Simulation summary

monoclinic Pb3SnTe4 (C2/m) was studied in r2SCAN meta-GGA, where its a equals 15.23 Å, its unit-cell edge length b equals 4.592 Å, its c lattice constant equals 7.958 Å, its D_calc equals 7.578 g/cc, its ⟨d_NN⟩ equals 3.223 Å and its conventional unit cell angle β equals 100.1 deg.
Within r2SCAN meta-GGA, monoclinic Ti4Mo3 (C2/m) (-1.5% biaxial strain in the (100) plane) is found to have an a of 9.791 Å, a unit-cell edge length b of 4.403 Å, a c lattice constant of 5.205 Å, a D_calc of 7.140 g/cc, a ⟨d_NN⟩ of 2.662 Å and a shortest bond length from Mo to its first coordination sphere of 2.638 Å.
Within r²SCAN+D3(BJ), CTe2 (P42/mnm) (at 8 GPa) is found to have an a of 6.416 Å, a c lattice constant of 3.335 Å, a D_calc of 6.464 g/cc, a ⟨d_NN⟩ of 1.923 Å, a shortest bond length from C to its first coordination sphere of 1.923 Å and a longest C–neighbour distance in the first coordination sphere of 1.923 Å.
Within HSE06 hybrid DFT, CuPS3 (P42/mnm) (at 1 GPa) is found to have an a of 5.314 Å, a c lattice constant of 14.89 Å, a D_calc of 3.012 g/cc, a ⟨d_NN⟩ of 2.081 Å, a shortest bond length from P to its first coordination sphere of 2.001 Å and a longest P–neighbour distance in the first coordination sphere of 2.100 Å. As measured, CuPS3 (P42/mnm) at ambient pressure has a = 5.256, c = 15.066 Å (X-ray diffraction).
Within DFT (PBEsol), orthorhombic CsKCdPb (Ama2) is found to have an a of 6.719 Å, a unit-cell edge length b of 8.707 Å, a c lattice constant of 11.43 Å, a D_calc of 4.883 g/cc and a ⟨d_NN⟩ of 3.339 Å.
monoclinic In5BP6 (C2/m) (at 5 GPa) was studied in DFT (PBEsol), where its a equals 19.02 Å, its unit-cell edge length b equals 3.695 Å, its c lattice constant equals 6.540 Å, its D_calc equals 5.908 g/cc, its ⟨d_NN⟩ equals 2.409 Å and its shortest bond length from In to its first coordination sphere equals 2.576 Å.
orthorhombic Pt3Pd2In (Fddd) (at 7.5 GPa) was studied in r2SCAN meta-GGA, where its a equals 5.619 Å, its unit-cell edge length b equals 7.814 Å, its c lattice constant equals 16.72 Å, its D_calc equals 16.52 g/cc, its ⟨d_NN⟩ equals 2.750 Å and its shortest bond length from In to its first coordination sphere equals 2.763 Å.
Within DFT (PBEsol), tetragonal FeRu4In5 (P4/mmm) (at 10 GPa) is found to have an a of 3.140 Å, a c lattice constant of 15.46 Å, a D_calc of 11.27 g/cc, a ⟨d_NN⟩ of 2.697 Å, a shortest bond length from In to its first coordination sphere of 2.673 Å and a longest In–neighbour distance in the first coordination sphere of 3.140 Å.
Rh2Co3 (Fmmm) was studied in DFT (PBEsol), where its a equals 2.652 Å, its unit-cell edge length b equals 4.338 Å, its c lattice constant equals 21.08 Å, its D_calc equals 10.48 g/cc, its ⟨d_NN⟩ equals 2.429 Å and its shortest bond length from Co to its first coordination sphere equals 2.369 Å.
Within HSE06 hybrid DFT, monoclinic CaTiGe2O7 (C2) (+0.5% biaxial strain in the (001) plane) is found to have an a of 6.899 Å, a unit-cell edge length b of 8.506 Å, a c lattice constant of 4.756 Å, a D_calc of 4.183 g/cc, a ⟨d_NN⟩ of 1.803 Å and a shortest bond length from O to its first coordination sphere of 1.722 Å.
Within r2SCAN meta-GGA, tetragonal CaCuO2 (P4/mmm) is found to have an a of 3.834 Å, a c lattice constant of 3.163 Å, a D_calc of 4.845 g/cc, a ⟨d_NN⟩ of 2.059 Å, a shortest bond length from Ca to its first coordination sphere of 2.485 Å and a longest Ca–neighbour distance in the first coordination sphere of 2.485 Å. In experiments on it, a = 3.85, c = 3.16 Å (tetragonal).
Within DFT (PBEsol), tetragonal GdCu2Ge2 (I4/mmm) is found to have an a of 4.031 Å, a c lattice constant of 10.17 Å, a D_calc of 8.638 g/cc and a ⟨d_NN⟩ of 2.547 Å. Experimentally, it has a = 4.057, c = 10.248 Å (CeAl2Ga2 type).